| Compound | Symmetry | Case | Theory | Remark | Result | measured |
|---|---|---|---|---|---|---|
| Zr6NiCl15 | Im-3m | - | BEEF-vdW | - | mean density of states in a window of roughly ±0.4 eV centred on EF 0.378 states/eV per atom | - |
| Hf2S10Sn3 | P-3m1 | V_S⁰ (site 5 of 5), 45-atom cell | HSE06+D3(BJ) | - | calculated largest Eg near the Fermi energy 1.351 eV; calculated energy of the lowest unoccupied state relative to the highest occupied state 1.351 eV | - |
| MgO3Zn2 | C2221 | Ca_Mg, 1 in 8 | GW (G0W0@HSE06) | - | calculated largest Eg near the Fermi energy 3.955 eV; calculated energy of the lowest unoccupied state relative to the highest occupied state 3.955 eV | MgO3Zn2 (alloy, P63mc): band gap = 3.99 eV (film, optical transmission) |
| AlNi5 | Pmmn | (010) slab, 11.1 Å film | HSE06 | - | mean density of states in a window of roughly ±0.2 eV centred on EF 0.259 states/eV per atom; spin polarization near the Fermi level -28.37 %; highest spin moment of any atom 0.832 Bohr magnetons | - |
| BiHf3Pd3Sb2 | P-62m | - | r2SCAN | - | density 12.05 g cm⁻³; mean nearest-neighbour (NN) spacing 2.742 Å; a-axis length 7.090 Å; lattice constant c 4.137 Å; average distance from Sb to its 9 nearest neighbors 2.849 Å; average distance from Bi to its 9 nearest neighbors 2.870 Å | - |
| Ag2Ga2Zn3 | C2/m | (001) slab, 6.5 Å film | AM05 | - | mean density of states in a window of roughly ±0.2 eV centred on EF 0.322 states/eV per atom | - |
| CoPdTi2 | P4/mmm | (110) slab, 4.0 Å film | r2SCAN | doubtful | surface energy per unit area 1.88 J m⁻² | - |
| Pd2PtSn4 | C2/m | - | MACE-MPA-0 (machine-learned potential) | - | mixing enthalpy with respect to R-3m Pt3Sn4 and R-3m Pd3Sn4 0.214 meV atom⁻¹ | - |
| Al3Pt4Sc | R-3m | (11-20) slab, 4.3 Å film | r2SCAN | - | mean nearest-neighbour (NN) spacing 2.511 Å; slab thickness d between the centres of the outermost atoms 2.449 Å; shortest interatomic distance d_min 2.458 Å | - |
| Au4MgYZn2 | R-3m | (11-20) slab, 11.2 Å film | BEEF-vdW | - | vacuum work function 4.37 eV | - |
| Al4CuRuW2 | Pmm2 | Cu_W⁰ (14-fold site), 32-atom cell, from the pure elements | AM05 | doubtful: it includes the strain energy of another functional's geometry | energy of formation -0.37 eV | - |
| W5MoAl2 | P-4m2 | - | OFR2 | - | volume per atom 15.2 Å3/atom | - |
| HfPdZn4 | P4/mmm | V_Zn⁰ (13-fold site), 24-atom cell, from the pure elements | WC | doubtful: it includes the strain energy of another functional's geometry | energy of formation 1.74 eV | - |
| AsGe2Pd6 | P31m | Al_Ge, 1 in 12 | PBEsol | - | energy of substitution -0.90 eV | - |
| AuBr2Se6 | P-1 | Te_Br, 1 in 6 | rVV10 | doubtful: the average over energy may be far from the value at the Fermi level itself, and can even change the other way | mean density of states in a window of roughly ±0.4 eV centred on EF 0.333 states/eV per atom | - |
| BaEr2NiO5 | Immm | - | PBEsol | - | volume per atom 13.0 Å3/atom | volume = 13.53 Å³/atom (diffraction) |